r2SCAN meta-GGA run on CuZnTe2 (P3m1) finished: theoretical band-gap energy = 0.0 eV
MACE-MPA-0 (machine-learned potential) run on Li2HAsS4 (P1) (remark: without LO-TO splitting) finished: ω_max(Γ) = 2381 cm^-1
GGA-PBEsol run on AgNaIn2Se4 (I-42m) finished: ΔE_f = -0.5 eV/atom
HSE06 hybrid DFT run on orthorhombic Ag3Sn finished: volume = 19 Å3/atom [experiment: volume = 18.49 Å³/atom (diffraction)]
rev-vdW-DF2 run on Ta2WVO8 (P3m1) finished: largest local spin magnetic moment μ_spin = 0.482 μ_B
DFT-LDA run on Mg6AgGa2 (P-62m), constrained to the Mg6CuGa2 lattice finished: average DOS within approximately ±0.2 eV of the Fermi level = 0.359 states/eV per atom
r2SCAN+rVV10 run on Pb4SnSe3Te2 (R-3m) (remark: doubtful) finished: m_e* = 0.14 m_e
DFT-LDA run on C18H12Br4 (P-1), at 2 GPa finished: theoretical lowest direct bandgap = 1.080 eV
rVV10 run on C22I14 (C2/m) finished: theoretical lowest direct bandgap = 0.572 eV
MVS run on BaCaRuInO6 (F-43m) (remark: not the ground state) finished: m_e* = 1.62 m_e
PET-MAD-S 1.6 (machine-learned potential) run on TiLi (P4/nmm) finished: polycrystalline shear modulus in the Voigt-Reuss-Hill approximation = 23.89 GPa, modulus of elasticity (Hill average) = 57.43 GPa, elastic stiffness constant C11 = 97.74 GPa, elastic stiffness constant C12 = 2.10 GPa, elastic stiffness constant C13 = 19.92 GPa, elastic stiffness constant C33 = 33.79 GPa
rVV10 run on C2N2S4 (P2_1/c) finished: unit-cell edge length a = 8.852 Å, b-axis lattice constant = 7.879 Å, cell length c = 10.21 Å, theoretical density = 1.769 g cm⁻³, average nearest-neighbour interatomic distance = 1.516 Å, conventional-cell β = 108.0 deg
r2SCAN meta-GGA run on Mg2SnSiN4 (I-4) finished: volume = 12 Å3/atom
WC run on Co4Ga3Ge (P4/mmm) finished: net spin moment = 0.2 μ_B/atom
GGA-PBEsol run on SiSn (I-4), +0.8% biaxial strain in the (001) plane finished: hole effective mass (harmonic mean over directions) = 0.096 m_e, strain energy = 1.078 meV per atom, average in-plane stress (σ_xx + σ_yy)/2 (tensile > 0) = 0.811 GPa
LAK run on TaVO5 (Pmc21), +4.5% biaxial strain in the (001) plane, other dimensions held finished: m_e* = 1.57 m_e
GGA-PBEsol run on Ir3Co4 (R3m) finished: lowest zone-centre optic mode frequency (negative when imaginary) = 55.87 cm^-1
TASK run on Pb3Be3S2Se4 (Cm), +1.5% uniaxial strain along [010] (remark: doubtful) finished: m_e* = 1.06 m_e
HSE06+D3 run on C6H18AlCl3N2 (Pnma), +2% uniaxial strain along [100], other dimensions held finished: theoretical lowest direct bandgap = 7.377 eV, strain energy = -0.183 meV per atom, axial stress under uniaxial loading (tensile positive) = 0.194 GPa
PET-OMat-S+D3(BJ) (machine-learned potential) run on LuAgSSe (C2/m) finished: volume = 23 Å3/atom
LAK run on Ba4SiGe3N8 (P-4) finished: hole effective mass (harmonic mean over directions) = 1.550 m_e
r2SCAN meta-GGA run on MgCd5Se6 (R3) finished: ΔE_f = -0.9 eV/atom
PBEsol+DMFT run on LaCo2SiN (Cmcm), constrained to the LaMn2SiN lattice finished: theoretical band-gap energy = 0.0 eV
HSE06+D3 run on CO2 (P4_2/mnm) (remark: doubtful: two programs disagree under rVV10) finished: unit-cell edge length a = 4.339 Å